Simulation summary

compound & symmetry & case & experiment & functional & remark & result \\
\hline
LaHSe & #187 & - & - & r2SCAN+rVV10 & - & mass per unit volume 6.13 g/cc \\
Co₂TaZrH₆ & #38 & - & - & r2SCAN & - & mass per unit volume 8.85 g/cc; energy above the convex hull of competing phases 15 meV atom⁻¹; atomisation energy per atom 3.97 eV/atom; DOS at the Fermi level 0.23 per eV per atom \\
CuPF₆ & #148 & - & - & r2SCAN & - & total magnetic moment per atom 0.00 μB per atom \\
CuCl₂ & #136 & - & CuCl2 (C2/m): cohesive energy 2.85 eV per atom (heats of formation); CuCl2 (phase not stated): density 3.4 g/cm³ (monoclinic crystals) & r2SCAN+rVV10 & - & mass per unit volume 3.43 g/cc; energy above the convex hull of competing phases 14 meV atom⁻¹; atomisation energy per atom 3.04 eV/atom \\
TiPbO₃ & #148 & - & TiPbO3 (P4mm): volume 12.67 Å³/atom (158 K, diffraction) & r2SCANh & - & V/N 16.5 Å^3/atom \\
Ir₂ThSi₂ & #129 & - & - & r2SCAN & - & total magnetic moment per atom 0.00 μB per atom \\
Ta₂N₃ & #115 & - & - & PBE & - & total magnetic moment per atom 0.00 μB per atom \\
Na2MgH4 & Pbam & - & - & HSE06 & - & computed smallest direct band-gap energy E_g,dir 4.75 eV \\
NiCo₂Ti & #123 & - & - & r2SCAN & - & largest site-resolved magnetic moment 1.36 Bohr magnetons; μ_0M 0.46 T; absolute value of the spin polarization at E_F 88 % \\
AlZnAg₃Li & #139 & - & - & r2SCAN & - & compression modulus 89 GPa \\
Ti₅K₂O₈N₂ & #8 & - & - & r2SCAN+rVV10 & - & shear modulus of elasticity 52 GPa; modulus of elasticity 131 GPa \\
TiZrRa₂O₆ & #99 & - & - & r2SCANh & - & computed smallest direct band-gap energy E_g,dir 3.72 eV; mass per unit volume 7.93 g/cc; energy above the convex hull of competing phases -1 meV atom⁻¹ \\
MnSeO₃ & #162 & - & MnSeO3 (perovskite, Pnma): ordered moment 4.64 μB (for Mn, 2.6 K, neutron powder diffraction) & r2SCAN+U & - & largest site-resolved magnetic moment 4.22 Bohr magnetons; μ_0M 0.00 T; magnetic energy difference ΔE = E_other − E_FM (lowest-energy other order) -62 meV per magnetic atom \\
Ni₅Lu & #191 & - & - & PBE & - & heat of formation -0.32 eV/atom \\
AuRb₄CsAs₂ & #166 & - & - & r2SCAN+rVV10 & - & mass per unit volume 4.82 g/cc; energy above the convex hull of competing phases -7 meV atom⁻¹; atomisation energy per atom 2.29 eV/atom \\
TaOCl₂ & #12 & - & - & r2SCAN+rVV10 & - & V/N 19.9 Å^3/atom \\
RhAsS & #29 & ISPIN = 1 & - & r2SCAN & - & shear modulus of elasticity 102 GPa; modulus of elasticity 250 GPa \\
Al₃Cs₄Cl₁₃ & #146 & - & - & HSE06 & - & computed bandgap 6.12 eV \\
Li4CrSbO6 & C2 & - & - & r2SCAN & - & computed smallest direct band-gap energy E_g,dir 3.21 eV \\
Cu₃FeCsAs₂ & #164 & - & - & r2SCAN+rVV10 & - & V/N 19.2 Å^3/atom \\
CsCl-type TlBr & #221 & - & cohesive energy 2.418 eV per atom (experimental atomization energy per formula unit) & AFQMC on cohesion (with the RPA's size correction) & - & auxiliary-field QMC cohesive energy E_coh 2.83 eV/atom; relative correlation contribution to the cohesive energy 42 % \\
Cu₂La₃Br₂ & #164 & - & - & r2SCAN & - & total magnetic moment per atom 0.00 μB per atom \\
LuTaO4 & Cmcm & - & - & PBE & - & heat of formation -3.09 eV/atom \\
Fe₃GeN & #115 & - & - & r2SCAN & the magnetic order is undecided & largest site-resolved magnetic moment 2.48 Bohr magnetons; μ_0M 0.00 T; absolute value of the spin polarization at E_F 0.0 %; magnetic energy difference ΔE = E_other − E_FM (lowest-energy other order) -23 meV per magnetic atom \\